Calculated properties

Formula & Space group & Functional & Result & expt. \\
\hline
terbium(III) oxide & No. 12 & r²SCAN shifted to the HSE06 gap & RI (long-wavelength limit) 1.97; optical dielectric constant 3.88; real refractive index (589 nm) 2.00; double refraction at long wavelengths 0.041; birefringence Δn at 589 nm 0.044; Abbe number Vd 46 & Tb2O3 (Ia-3): refractive index 1.94 (ceramic); Tb2O3 (cubic C-type, Ia-3): electronic permittivity 4.5 \\
Fr2KPdF6 & No. 139 & r²SCAN shifted to the HSE06 gap & RI (long-wavelength limit) 1.61; optical dielectric constant 2.60; real refractive index (589 nm) 1.63; double refraction at long wavelengths 0.015; birefringence Δn at 589 nm 0.010; Abbe number Vd 40 & - \\
YWN3 & No. 161 & r²SCAN shifted to the HSE06 gap & RI (long-wavelength limit) 3.17; optical dielectric constant 10.0; real refractive index (589 nm) 3.56; double refraction at long wavelengths 0.399; birefringence Δn at 589 nm 0.542; optical absorption edge at 1 μm⁻¹ (direct transitions only) 2.61 eV & - \\
Pb3(IO3)2Cl4 & C2/c & r²SCAN shifted to the HSE06 gap + SOC & RI (long-wavelength limit) 2.16; optical dielectric constant 4.65; real refractive index (589 nm) 2.24; double refraction at long wavelengths 0.075; birefringence Δn at 589 nm 0.080; Abbe number Vd 19 & - \\
CsRb2GaAs2 & Ibam & r²SCAN+rVV10 shifted to the HSE06 gap & RI (long-wavelength limit) 2.69; optical dielectric constant 7.21; real refractive index (589 nm) 2.95; double refraction at long wavelengths 0.203; birefringence Δn at 589 nm 0.463; optical absorption edge at 1 μm⁻¹ (direct transitions only) 1.18 eV & - \\
NaTlBr2 & No. 166 & r²SCAN+rVV10 shifted to the HSE06 gap & RI (long-wavelength limit) 1.98; optical dielectric constant 3.93; real refractive index (589 nm) 2.06; double refraction at long wavelengths 0.073; birefringence Δn at 589 nm 0.087; Abbe number Vd 19 & - \\
Sr2SiS4 & No. 62 & r²SCAN shifted to the HSE06 gap & RI (long-wavelength limit) 2.17; optical dielectric constant 4.69; real refractive index (589 nm) 2.24; double refraction at long wavelengths 0.063; birefringence Δn at 589 nm 0.070; Abbe number Vd 21 & - \\
Pb(NH3)2Br2 & No. 12 & r²SCAN+rVV10 shifted to the HSE06 gap & RI (long-wavelength limit) 1.84; optical dielectric constant 3.39; real refractive index (589 nm) 1.90; double refraction at long wavelengths 0.179; birefringence Δn at 589 nm 0.212; Abbe number Vd 20 & - \\
La2CoMnO6 & R-3 & r²SCAN+U shifted to the HSE06 gap & RI (long-wavelength limit) 2.44; optical dielectric constant 5.94; real refractive index (589 nm) 2.64; double refraction at long wavelengths 0.045; birefringence Δn at 589 nm 0.044; optical absorption edge at 1 μm⁻¹ (direct transitions only) 3.01 eV & La2CoMnO6 (monoclinic ordered double perovskite, P21/c): electronic permittivity 4.9 (ceramic, 300 K, infrared reflectivity fit) \\
NaCuHf2Se5 & Cmcm & r²SCAN shifted to the HSE06 gap & RI (long-wavelength limit) 2.85; optical dielectric constant 8.14; real refractive index (589 nm) 3.29; double refraction at long wavelengths 0.428; birefringence Δn at 589 nm 0.693; optical absorption edge at 1 μm⁻¹ (direct transitions only) 1.72 eV & - \\
Co3(P2O7)2 & No. 14 & r²SCAN+U shifted to the HSE06 gap & RI (long-wavelength limit) 3.28; optical dielectric constant 10.8; real refractive index (589 nm) 1.78; double refraction at long wavelengths 2.493; birefringence Δn at 589 nm 0.417; optical absorption edge at 1 μm⁻¹ (direct transitions only) 0.33 eV & - \\
Rb4OSe & No. 70 & r²SCAN+rVV10 shifted to the HSE06 gap & RI (long-wavelength limit) 1.81; optical dielectric constant 3.26; real refractive index (589 nm) 1.89; double refraction at long wavelengths 0.020; birefringence Δn at 589 nm 0.033; optical absorption edge at 1 μm⁻¹ (direct transitions only) 2.83 eV & - \\
Cs3SbS4·H2O & No. 14 & r²SCAN+rVV10 shifted to the HSE06 gap & RI (long-wavelength limit) 1.93; optical dielectric constant 3.72; real refractive index (589 nm) 2.00; double refraction at long wavelengths 0.021; birefringence Δn at 589 nm 0.024; Abbe number Vd 18 & - \\
Yb2O2(SO4) & No. 15 & r²SCAN shifted to the HSE06 gap & RI (long-wavelength limit) 1.83; optical dielectric constant 3.35; real refractive index (589 nm) 1.86; double refraction at long wavelengths 0.098; birefringence Δn at 589 nm 0.113; Abbe number Vd 40 & - \\
Tl3Bi2Cl9 & P321 & r²SCAN shifted to the HSE06 gap + SOC & RI (long-wavelength limit) 2.10; optical dielectric constant 4.43; real refractive index (589 nm) 2.23; double refraction at long wavelengths 0.005; birefringence Δn at 589 nm 0.009; Abbe number Vd 10 & - \\
Tl3La2NdTe6 & No. 12 & r²SCAN+rVV10 shifted to the HSE06 gap & RI (long-wavelength limit) 2.89; optical dielectric constant 8.38; real refractive index (589 nm) 3.30; double refraction at long wavelengths 0.007; birefringence Δn at 589 nm 0.010; optical absorption edge at 1 μm⁻¹ (direct transitions only) 2.44 eV & - \\
3C-silicon carbide & - & r²SCAN shifted to the HSE06 gap & RI (long-wavelength limit) 2.47; optical dielectric constant 6.12; real refractive index (589 nm) 2.54; optical absorption edge at 1 μm⁻¹ (direct transitions only) 5.72 eV; calculated energy difference ΔE (absorption onset minus band gap) 3.49 eV; optical absorption edge at 10 μm⁻¹ (direct transitions only) 5.82 eV & refractive index 2.63 (β (zincblende), at 671 nm, lithium light), electronic permittivity 6.38 (3C, 298 K) \\
TlMnPuSe3 & Cmcm & r²SCAN+rVV10 shifted to the HSE06 gap & RI (long-wavelength limit) 2.51; optical dielectric constant 6.31; real refractive index (589 nm) 2.68; double refraction at long wavelengths 0.153; birefringence Δn at 589 nm 0.194; optical absorption edge at 1 μm⁻¹ (direct transitions only) 2.52 eV & - \\
Sr2Bi3V3O14 & No. 2 & r²SCAN shifted to the HSE06 gap & RI (long-wavelength limit) 2.11; optical dielectric constant 4.44; real refractive index (589 nm) 2.17; double refraction at long wavelengths 0.037; birefringence Δn at 589 nm 0.041; Abbe number Vd 23 & - \\
LaSiBO5 stillwellite & No. 152 & r²SCAN shifted to the HSE06 gap & RI (long-wavelength limit) 1.73; optical dielectric constant 2.99; real refractive index (589 nm) 1.74; double refraction at long wavelengths 0.006; birefringence Δn at 589 nm 0.006; Abbe number Vd 76 & - \\
Na2CoPt2O6 & No. 12 & r²SCAN+U shifted to the HSE06 gap & RI (long-wavelength limit) 2.21; optical dielectric constant 4.88; real refractive index (589 nm) 2.31; double refraction at long wavelengths 0.326; birefringence Δn at 589 nm 0.380; Abbe number Vd 16 & - \\
LaTaN3 & P21/c & r²SCAN shifted to the HSE06 gap & RI (long-wavelength limit) 3.00; optical dielectric constant 8.99; real refractive index (589 nm) 3.51; double refraction at long wavelengths 0.190; birefringence Δn at 589 nm 0.470; optical absorption edge at 1 μm⁻¹ (direct transitions only) 1.83 eV & - \\
NaPb2GaO6 & No. 146 & r²SCAN shifted to the HSE06 gap & RI (long-wavelength limit) 2.31; optical dielectric constant 5.35; real refractive index (589 nm) 2.66; double refraction at long wavelengths 0.065; birefringence Δn at 589 nm 0.058; optical absorption edge at 1 μm⁻¹ (direct transitions only) 1.89 eV & - \\
K2TlNpO5 & No. 71 & r²SCAN shifted to the HSE06 gap + SOC & RI (long-wavelength limit) 1.99; optical dielectric constant 3.95; real refractive index (589 nm) 2.07; double refraction at long wavelengths 0.059; birefringence Δn at 589 nm 0.082; optical absorption edge at 1 μm⁻¹ (direct transitions only) 2.68 eV & - \\